Computed values

MgZnO2 [R-3m], F substituting for O, 1 in 14
functional: PBEsol
lattice constant a: 3.033 Å
lattice constant c: 14.79 Å
mean distance from the doped site to its 6 nearest neighbours: 2.257 Å
change in volume per atom: 3.019 %

1T-titanium diselenide, free-standing 2D crystal, number of layers: 3
functional: r2SCAN
work function: 5.5 eV

NiAs-type CrTe [P63/mmc], (10-10) surface, 7.1 Å film
functional: PBEsol
net magnetic moment: 2.0 μB per atom

Cd₂LaCa [Fm-3m], (110) face, d_slab = 8.1 Å
functional: PBE
work function: 3.2 eV

MoNbS₄ [C2/m], free-standing 2D crystal, number of layers: 1
functional: LDA
work function: 6.2 eV

Bi₂InAg₃O₆ [C2/m]
functional: PBE
mean electron effective mass: 0.50 electron masses

Ga3Al3P2As4 [P3m1], Sn substituting for Al (next to 1 As and 3 P), 1 in 9
functional: PET-OMat-S (machine-learned potential)
substitution energy: 1.5 eV

InGaBAlP4 [Pm]
functional: PW91
mean electron effective mass: 0.47 electron masses

LiVO3 [C2/c]
functional: MACE-MPA-0 (machine-learned potential)
volume: 16 Å³ per atom

CoLaSi, slab model of the (100) surface, ≈8-Å-thick layer with the outermost Si substituted by Sn, indices in the ordered crystal's lattice basis
functional: r2SCAN
density of states within about 0.2 eV of the Fermi level: 0.549 states/eV per atom

TaYBe₂Si₂ [P-3m1]
functional: PBEsol
formation energy: -0.6 eV per atom

zirconium diphosphide [Pnma]
functional: MACE-MPA-0 (machine-learned potential)
volume: 16 Å³ per atom
experiment: volume = 16.69 Å³/atom (diffraction)

InGaZnO4 [R3m], Cd substituting for Zn, 1 in 7
functional: LDA
remark: doubtful: it includes the strain energy of another functional's geometry
substitution energy: 1.2 eV

Ni₃Fe₂ [Immm]
functional: LDA
remark: doubtful: it includes the strain energy of another functional's geometry
formation energy: 0.0 eV per atom

VWS₃Se [P3m1], neutral vacancy on the S sublattice (site 3 of 3), 24-atom cell, μi = μi(pure element)
functional: PBE+D3(BJ)
formation energy: 2.1 eV

Zn₄CdTe₅ [R3m]
functional: PBEsol
calculated band gap: 0.9 eV

titania(B) [C2/m], (001) face, d_slab = 12.5 Å
functional: PBEsol
mean distance to the nearest neighbour: 1.855 Å
distance between the film's outermost nuclei: 10.89 Å
shortest distance between two atoms: 1.779 Å

In₈P₆AsSb [Cm]
functional: PBE
mean distance from In to its 4 nearest neighbours: 2.631 Å

orthorhombic ruthenium diboride, Ru-site Fe, on 1 of 8 sublattice sites
functional: PET-OMat-S (machine-learned potential)
substitution energy: 0.2 eV

Al₂Sc₃N₅ [C2/m]
functional: r2SCAN
formation energy: -1.8 eV per atom

VTiGe₂ [Imm2], (100) face, d_slab = 8.0 Å
functional: PBE
density of states within about 0.2 eV of the Fermi level: 0.814 states/eV per atom

SnTiS₄ [C2/m], free-standing 2D crystal, number of layers: 1
functional: PBE+D3(BJ)
cleavage energy: 0.4 J/m²

Al₂GaInN₄ [P-42m], Al-site Hg, on 1 of 8 sublattice sites
functional: mBJ
net spin moment of the cell: 1 μB
largest spin moment on one atom: 0.163 μB

InGaAlSb3 [P1]
functional: PBE
calculated widest gap near the Fermi level: 0.236 eV
calculated gap between filled and empty levels: 0.236 eV

chalcopyrite CuAlSe2 [I-42d], (110) surface, 7.9 Å film
functional: PBEsol
mean distance to the nearest neighbour: 2.354 Å
distance between the film's outermost nuclei: 6.692 Å
shortest distance between two atoms: 2.309 Å

ZnS [Cm], I substituting for S (site 4 of 5), 1 in 15
functional: r2SCAN+SOC
remark: doubtful: it includes the strain energy of another functional's geometry
substitution energy: 3.2 eV

r-boron nitride [R3m], free-standing 2D crystal, number of layers: 3
functional: LDA
remark: doubtful
electron affinity: 1.8 eV
experiment: BN (cubic, F-43m): electron affinity = -0.3 eV

cuprite (copper(I) oxide), neutral vacancy on the Cu sublattice, O-rich limit, 48-atom supercell
functional: revPBE
formation energy: 0.0 eV

Suzuki phase CdNa₆Cl₈
functional: PBEsol+D3(BJ)
bulk modulus: 26 GPa

AgPtRu₂ [P3m1]
functional: PBEsol
density of states within about 0.4 eV of the Fermi level: 0.686 states/eV per atom

hcp cadmium metal [P6₃/mmc], (0001) face, d_slab = 15.9 Å
functional: PBEsol
work function: 4.0 eV
experiment: Cd (hcp, P63/mmc): work function = 4.01 eV (photoelectric)

TaScS₆ [Pm], free-standing 2D crystal, number of layers: 1
functional: rev-vdW-DF2
cleavage energy: 0.4 J/m²